Computed values

Task: estimate the HSE06 result for In3GaSb2 [P-3m1].
Answer: volume 25.9 Å³/atom

Q: What does r²SCAN give for orthorhombic Zr4CN [Cmmm, No. 65] (+2% isotropic strain within the (010) plane)?
A: The volume is 17.1 Å³/atom.

Task: estimate the PBEsol result for tetragonal NaAgCaSnS4 [I-4, No. 82].
Answer: volume 26.4 Å³/atom

Task: estimate the LDA result for hexagonal Mg2TiZn6 [P6/mmm, No. 191].
Answer: volume 14.9 Å³/atom

Q: What does PBEsol give for Na4H3F [I4/mmm]?
A: The volume is 13.3 Å³/atom.

Task: estimate the r²SCAN result for trigonal In3AlAs2Sb2 [P3m1, No. 156] ([0001] axis strained uniaxially by -1%).
Answer: volume 30.1 Å³/atom

Task: estimate the r²SCAN result for tetragonal CaZrIr2 [P4/mmm, No. 123] (-4.5% isotropic strain within the (001) plane).
Answer: volume 17.9 Å³/atom

Q: What does PET-OMat-S (machine-learned potential) give for hexagonal AuGa5 [P-62m, No. 189]?
A: The volume is 18.9 Å³/atom.

Task: estimate the r²SCAN result for orthorhombic CrWN2 [Pmm2, No. 25].
Answer: volume 9.2 Å³/atom

Task: estimate the r²SCAN result for orthorhombic Cu2SiTe3 [Imm2, No. 44].
Answer: volume 26.0 Å³/atom

Task: estimate the mBEEF result for BaHfN2 [I-42d].
Answer: volume 19.0 Å³/atom

Task: estimate the r²SCAN result for trigonal Pt3Li2 [P-3m1, No. 164].
Answer: volume 14.0 Å³/atom

Task: estimate the PBEsol result for trigonal Li3TbBi2 [P-3m1, No. 164].
Answer: volume 22.2 Å³/atom
Experimentally, Li3TbBi2 (P-3m1) has a volume of 22.48 Å³/atom (200 K, diffraction).

Task: estimate the optB88-vdW result for hexagonal InBiO2 [P63/mmc, No. 194].
Answer: volume 17.2 Å³/atom

Task: estimate the PBEsol result for cubic IrAsTe [P213, No. 198].
Answer: volume 19.6 Å³/atom

Q: What does PET-MAD-S 1.6+D3(BJ) (machine-learned potential) give for rhombohedral BSiPN4 [R3, No. 146] (+3% isotropic strain within the (10-10) plane)?
A: The volume is 12.2 Å³/atom.

Task: estimate the HSE06 result for rhombohedral Al7P2As3Sb2 [R3m, No. 160] (+1.5% isotropic strain within the (10-10) plane).
Answer: volume 24.4 Å³/atom

Q: What does PET-OMat-S (machine-learned potential) give for tetragonal sodium bismuth sulfide [I41/amd, No. 141]?
A: The volume is 24.8 Å³/atom.

Task: estimate the LDA result for monoclinic HfSn2S4Se2 [Cm, No. 8].
Answer: volume 22.8 Å³/atom

Q: What does vdW-DF-cx give for D022 VAl3 [I4/mmm]?
A: The volume is 14.6 Å³/atom.

Task: estimate the LDA result for orthorhombic Ge2N2O [Cmc21, No. 36].
Answer: volume 13.6 Å³/atom
In experiments on it, the volume is 13.68 Å³/atom (diffraction).

Task: estimate the BEEF-vdW result for TiNb2 [Cmmm].
Answer: volume 17.8 Å³/atom

Q: What does HSE06 give for monoclinic MgCu2In2S5 [Cm, No. 8] (+3% isotropic strain within the (010) plane)?
A: The volume is 22.7 Å³/atom.

Q: What does PBEsol give for rhombohedral Cs3Ga3Sb2AsH3 [R3, No. 146]?
A: The volume is 26.1 Å³/atom.